Computed values

zinc-blende gallium nitride (F-43m, cubic), uniaxial [001] strain of +1.6%
functional: Tersoff (force field)
remark: without LO-TO splitting
highest optical phonon frequency at Γ: 783 cm-1
observed: unstrained GaN (F-43m): highest zone-centre phonon = 552 cm⁻¹

tetragonal ordered Hf0.2Zr0.8N (I4/m, tetragonal)
functional: MACE-MPA-0 (machine-learned potential)
compression modulus: 256 GPa

tetragonal GeSiCSn (P-4m2, tetragonal)
functional: GGA-PBE
unit-cell edge length a: 3.696 Å
c: 10.96 Å
crystal density: 5.135 g/cm³
nearest-neighbor distance averaged over all atoms: 2.227 Å

hexagonal Zn5Ga (P-6m2, hexagonal), uniaxial [1-100] strain of -4.5%
functional: PET-MAD-S 1.6 (machine-learned potential)
volume: 15.1 Å3/atom

orthorhombic AgCuCoSn (Pmm2, orthorhombic)
functional: PET-OMat-S (machine-learned potential)
lowest zone-centre optic mode frequency (negative when imaginary): 64.43 cm-1

tetragonal Sr2TiSnO6 (P4/mmm, tetragonal), at 4 GPa
functional: GGA-PBEsol
volume change: -2.210 %

NiWO4 (P2/c), no spin
functional: SCAN
remark: doubtful: it includes the strain energy of another functional's geometry
total energy relative to the FM-initialised calculation: 1557 meV per Ni atom

orthorhombic ZrWNi (Imma, orthorhombic), without spin polarization
functional: GGA-PBE
unit-cell edge length a: 5.099 Å
length of lattice vector b: 5.159 Å
c: 7.521 Å
crystal density: 11.21 g/cm³
nearest-neighbor distance averaged over all atoms: 2.710 Å

SnGe2N4 (Pm)
functional: HSE06@PBE
calculated band gap: 2.11 eV

PdNi3Ge2Si2 (Pm)
functional: GGA-PBEsol
electronic density of states near the Fermi level (within about 0.2 eV): 0.295 states/eV per atom

trigonal ordered Ge0.75Si0.25 (P3m1, trigonal), [1-100]–[0001] shear strain: +5.4%
functional: GGA-PBEsol
lowest zone-centre optic mode frequency (negative when imaginary): 57.06 cm-1

orthorhombic ordered In0.5Ga0.5P (Pmn21, orthorhombic), uniaxial [100] strain of +1%
functional: GGA-PBEsol
effective mass of electrons: 0.07 mₑ
observed: In0.5Ga0.5P (alloy, F-43m): electron mass = 0.092 m_e (film, optically detected cyclotron resonance)

tetragonal zirconium oxysulfide (P4/nmm, tetragonal), biaxial ε_∥ = -1.2%, (110) plane
functional: GGA-PBEsol
calculated smallest valence-to-conduction band gap at the same k-point: 0.543 eV

rock-salt LaP (Fm-3m)
functional: GGA-PBEsol
G_VRH: 46.58 GPa
VRH Young's modulus: 116.5 GPa
elastic modulus C11: 181.3 GPa
elastic modulus C12: 26.38 GPa
elastic modulus C44: 32.72 GPa
Poisson's ratio from the Hill-averaged bulk and shear moduli: 0.251

rutile NiF2 (P42/mnm)
functional: PW91
highest spin moment of any atom: 1.628 μ_B
observed: ordered moment = 1.99 μB (rutile, powder, for Ni, neutron diffraction)

tetragonal ordered Cs0.5K0.5PbBr3 (P4/mmm, tetragonal)
functional: PET-OMAD-S (machine-learned potential)
remark: without LO-TO splitting
highest optical phonon frequency at Γ: 160 cm-1

tetragonal Ti2W2VN5 (I4mm, tetragonal)
functional: RPBE
remark: doubtful: it includes the strain energy of another functional's geometry
E_form: -0.64 eV atom⁻¹

monoclinic PtNi3Si4 (Pm, monoclinic)
functional: GGA-PBEsol
electronic density of states near the Fermi level (within about 0.4 eV): 0.272 states/eV per atom

monoclinic ordered Sn0.1Si0.4Ge0.5 (Cm, monoclinic)
functional: PET-OMAD-S (machine-learned potential)
G_VRH: 38.27 GPa
VRH Young's modulus: 97.11 GPa
Poisson's ratio from the Hill-averaged bulk and shear moduli: 0.269
theoretical Vickers hardness (H_v, empirical model): 5.780 GPa
longitudinal sound speed in the polycrystalline material: 5.248 km s⁻¹
transverse acoustic velocity v_T in polycrystalline form: 2.952 km s⁻¹

monoclinic PbZn2SeTe2 (Cm, monoclinic)
functional: optB86b-vdW+U
calculated band gap: 0.51 eV

rhombohedral ZrSiC2 (R3m, rhombohedral), at 5 GPa
functional: GGA-PBEsol
volume change: -2.816 %

orthorhombic MnFe2CoNi8 (Pmm2, orthorhombic), biaxial ε_∥ = +1.6%, (010) plane
functional: GGA-PBE
electronic density of states near the Fermi level (within about 0.4 eV): 0.863 states/eV per atom
electron spin polarization in an energy window around E_F: -41.45 %
highest spin moment of any atom: 3.324 μ_B
elastic strain energy: 4.447 meV atom⁻¹
average of the two in-plane principal stresses (tension taken as positive): 3.722 GPa

Zr3HfO8 (P4/mmm)
functional: GW (G₀W₀@PBE)
calculated smallest valence-to-conduction band gap at the same k-point: 4.827 eV

trigonal RhCu2 (P-3m1, trigonal)
functional: LDA
electronic density of states near the Fermi level (within about 0.2 eV): 0.794 states/eV per atom
average Fermi velocity: 3.928 10⁵ m/s

rhombohedral LiSr3SbO6 (R-3c, rhombohedral)
functional: SevenNet-l3i5 (machine-learned potential)
G_VRH: 45.76 GPa
VRH Young's modulus: 117.1 GPa
elastic modulus C11: 158.7 GPa
elastic modulus C12: 70.67 GPa
elastic modulus C13: 40.81 GPa
elastic modulus C33: 172.9 GPa

LiMgCl2 (P4/mmm), at 10 GPa
functional: GGA-PBEsol
unit-cell edge length a: 4.705 Å
c: 3.099 Å
crystal density: 2.473 g/cm³
nearest-neighbor distance averaged over all atoms: 2.468 Å
average distance from the Cl site to its 2 nearest neighbors: 2.352 Å

hexagonal AuAlS2 (P63/mmc, hexagonal)
functional: PBEsol+D3
elastic modulus C13: 54.93 GPa
elastic modulus C33: 373.4 GPa
elastic modulus C44: 0.59 GPa
Poisson's ratio from the Hill-averaged bulk and shear moduli: 0.395
longitudinal sound speed in the polycrystalline material: 4.298 km s⁻¹
transverse acoustic velocity v_T in polycrystalline form: 1.788 km s⁻¹

tetragonal LaYNi2O6 (P4/mmm, tetragonal)
functional: GGA-PBE
calculated band gap: 0.00 eV

tetragonal Li2SnWO6 (P4/m, tetragonal)
functional: GGA-PBEsol
G_VRH: 86.51 GPa
VRH Young's modulus: 217.7 GPa
elastic modulus C11: 227.5 GPa
elastic modulus C12: 113.3 GPa
elastic modulus C13: 61.28 GPa

hexagonal TaWS2Se2 (P-6m2, hexagonal)
functional: PET-OMat-S (machine-learned potential)
remark: doubtful: it includes the strain energy of another functional's geometry
E_form: -0.79 eV atom⁻¹

cubic La3Sn (Pm-3m, cubic)
functional: GGA-PBE
elastic-constant Debye temperature T_D: 193.2 K

La2O2Se (P-3m1), +2% uniaxial strain along [0001]
functional: LDA
hole effective mass (harmonic mean over directions): 0.899 mₑ